When body-centered cubic Li is calculated with vdW-DF2, the cell parameter a is 3.393 Å. In experiments on it, a = 3.51 Å (bcc, 298 K).
When spinel CdCr2Se4 in Fd-3m is calculated with r2SCAN+D3 (remark: D3 may have made this false), the cell parameter a is 10.743 Å. As measured, it has a = 10.745 Å (spinel).
When cubic Ti2SrBaO6 in Fm-3m, #225 is calculated with HSE06+D3, the cell parameter a is 7.806 Å.
When Ruddlesden-Popper TiSr2O4 is calculated with rev-vdW-DF2, the cell parameter a is 3.890 Å and the length of lattice vector c is 12.593 Å. Experiment gives it a = 3.884, c = 12.6 Å (diffraction).
We ran GGA-PBEsol on hexagonal AlNiY in P-62m, #189 and found that its cell parameter a is 6.951 Å and its length of lattice vector c is 3.790 Å. When it is measured, a = 7.039 Å (single crystal, single-crystal X-ray diffraction).
When orthorhombic NiLu in Pnma, #62 is calculated with optB86b-vdW, the cell parameter a is 6.821 Å, the length of lattice vector b is 4.050 Å and the length of lattice vector c is 5.284 Å.
We ran GGA-PBE on monoclinic YCl3 in C2/m, #12 and found that its cell parameter a is 7.004 Å, its length of lattice vector b is 12.069 Å, its length of lattice vector c is 7.198 Å and its β angle is 108.21 °. When it is measured, a = 6.92, b = 11.94, c = 6.44 Å (diffraction, on the paper's own axes).
When hexagonal SnMn3 in P6_3/mmc, #194 is calculated with vdW-DF3-opt2, the cell parameter a is 5.439 Å and the length of lattice vector c is 4.323 Å. In experiments on SnMn3 (P63/mmc), a = 5.66, c = 4.53 Å (hexagonal DO19).
We ran r2SCAN+D3 on Co2B in I4/mcm and found that its cell parameter a is 4.903 Å and its length of lattice vector c is 4.239 Å. In the lab, it shows a = 5.015, c = 4.22 Å (tetragonal).
We ran rVV10 on trigonal Pd3P2S8 in P-3m1, #164 and found that its cell parameter a is 6.935 Å and its length of lattice vector c is 7.345 Å. Measurements on it find a = 6.836, c = 7.239 Å (trigonal, single crystal).
We ran RPBE on EuIrGe3 in I4mm and found that its cell parameter a is 4.495 Å and its length of lattice vector c is 10.217 Å. Experiment gives it a = 4.43, c = 10.041 Å (tetragonal BaNiSn3-type, powder XRD).
We ran r²SCAN on β-AlK3F6 and found that its cell parameter a is 13.286 Å and its length of lattice vector c is 8.584 Å.